Simulation summary

mBJ predicts that LaBiFe2O6 in #146 has a theoretical band gap of 2.28 eV. Measurements on LaBiFe2O6 (orthorhombic perovskite, Pnma) find a band gap of 2.17 eV (ceramic, UV-Vis-NIR diffuse reflectance).
MACE-MPA-0 (machine-learned potential) predicts that MnFePtPd in #47 (remark: not the ground state) has a volume of 14.4 Å³/atom.